Computed values

crystal	space group	case	expt.	theory	result
Ba2Pd4AuBi3	P-4m2	-	-	r²SCAN	volume 26 Å³/atom
SrO2	I4/mmm, no. 139	+1% uniaxial strain along [100]	unstrained SrO2 (I4/mmm): volume = 13.76 Å³/atom (diffraction)	MACE-MPA-0 (machine-learned potential)	volume 15 Å³/atom
Li8Se3SO16	P2	-	-	GGA-PBEsol	volume 12 Å³/atom
HgSnS	Cmcm, no. 63	at 1 GPa	-	MS-B86bl	density of states within about 0.2 eV of the Fermi level 0.086 states/eV per atom